{"formula": "Zr3O", "sg": "P6_3/mmc", "case": "(10-13) surface plane", "xc": "DFT (r2SCAN)", "work function [eV]": 3.66}
{"formula": "W2Fe2O9", "sg": "R-3c", "xc": "hybrid DFT (HSE06)", "computed band gap [eV]": 2.93}
{"formula": "Nb2Ni3Pb3Li4O16", "sg": "C2/m", "xc": "r2SCAN+U", "bulk modulus [GPa]": 121}
{"formula": "Ag4RuO5", "sg": "C2/c", "xc": "DFT (r2SCAN)", "magnetic moment [μB/atom]": 0.00}
{"formula": "CdTh5Ge4", "sg": "R3m", "xc": "r2SCAN+rVV10", "formation energy [eV/atom]": -0.65}
{"formula": "Ni2Sb2Se5", "sg": "P2/m", "xc": "r2SCAN+rVV10", "density [g/cm³]": 6.33, "energy above competing phases [meV/atom]": 129, "cohesive energy [eV/atom]": 3.42, "states at Fermi level [per eV per atom]": 0.16}
{"formula": "sillimanite (Al2SiO5)", "xc": "SCAN", "density [g/cm³]": 3.26, "experiment": "density 3.25 g/cm³ (sillimanite, natural fibrous gem)"}
{"formula": "Ruddlesden-Popper distrontium iridium tetroxide", "xc": "DFT (r2SCAN)", "volume [Å³/atom]": 13.9, "experiment": "volume 13.89 Å³/atom (diffraction)"}
{"formula": "AlNbMoO7", "sg": "Cm", "xc": "r2SCAN+rVV10", "formation energy [eV/atom]": -2.61}
{"formula": "rock salt cadmium sulphide", "xc": "hybrid DFT (HSE06)", "computed band gap [eV]": 1.24, "experiment": "CdS (phase not stated): band gap 2.43 eV (298 K, direct, bulk value)"}
{"formula": "VTi4O5", "sg": "C2/m", "case": "double counting: fixed, bands: r2scan, kelvin: 600", "xc": "r2SCAN+DMFT at 600 K with a fixed double counting", "magnetic ions' share of the states at the poorer edge of the gap by DMFT, taken as 0 if there is no gap or a wide band sets it [%]": 0.00}
{"formula": "Ni2MnGeO6", "sg": "P63/mcm", "xc": "r2SCAN+U", "formation energy [eV/atom]": -1.35}
{"formula": "BeHgSe2", "sg": "P4_2/m", "xc": "r2SCAN+rVV10", "volume [Å³/atom]": 26.9}
{"formula": "AuWSe3", "sg": "P-1", "xc": "r2SCAN+rVV10", "density [g/cm³]": 8.96, "energy above competing phases [meV/atom]": 41, "cohesive energy [eV/atom]": 4.43, "states at Fermi level [per eV per atom]": 0.03}
{"formula": "CuPt-ordered GaInP2", "sg": "R3m", "xc": "DFT (r2SCAN)", "magnetic moment [μB/atom]": 0.00}
{"formula": "MoLaN3", "sg": "R3c", "xc": "hybrid DFT (HSE06)", "computed least direct gap [eV]": 2.35}